Simulation summary

Task: estimate the GLLB-SC result for cesium hexafluoroniobate(V) (space group R-3) (-1.5% [0001] uniaxial strain, lateral dimensions fixed).
Answer: calculated band gap E_g 9.09 eV

Task: estimate the PET-OMat-S (machine-learned potential) result for Ga2In4P3As3 (space group Cm).
Answer: average volume per atom 26.0 Å^3/atom

As measured, unstrained TiO2 (P42/mnm) has a volume of 10.41 Å³/atom (diffraction).
Q: What does DFT (r2SCAN) give for rutile titanium(IV) oxide (space group P42/mnm) (+0.5% equibiaxial strain in (001))?
A: The average volume per atom is 10.5 Å^3/atom.

Task: estimate the LAK result for SnPb4Ge5 (space group I-4).
Answer: average volume per atom 33.8 Å^3/atom

Q: What does DFT-PBE give for ordered AlP0.75As0.25 (space group R3m) ([1-100] axis strained uniaxially by -3%)?
A: The directional harmonic mean hole mass ⟨1/m_h*⟩⁻¹ is 0.335 mₑ, the energy difference ΔE with respect to the unstrained lattice is 7.361 meV/atom and the longitudinal stress in uniaxial tension (+) or compression (−) is -3.566 GPa.

Task: estimate the PW91 result for SnAgPtMn (space group F-43m).
Answer: total magnetic moment per atom 1.00 μ_B/atom

Task: estimate the LAK result for Sn2PbSrSe6 (space group P4/mmm) (same cell size and shape as BaPbSn2Se6).
Answer: density of electronic states g(E) within roughly 0.2 eV on either side of the Fermi level 0.372 states/eV per atom

Task: estimate the GFN1-xTB (tight binding) result for fluorite-type cobalt disilicide (space group Fm-3m) (remark: without LO-TO splitting).
Answer: highest Γ-point phonon frequency 337 cm-1

Task: estimate the MS2 result for Bi4K2S7 (space group C2/c) (remark: doubtful).
Answer: directional harmonic mean hole mass ⟨1/m_h*⟩⁻¹ 1.910 mₑ

Q: What does PBE+D3(BJ) give for CSi2O6 (space group C2)?
A: The calculated E_g (direct) is 6.139 eV.

Q: What does DFT-PBE give for wurtzite GaN (space group P63mc) (+2.4% biaxial strain in the (0001) plane)?
A: The softest optical mode frequency at q = 0 (negative if unstable) is 137.3 cm-1.

Q: What does DFT-PBE give for KCaCO3F (space group P-6m2)?
A: The calculated E_g (direct) is 4.354 eV.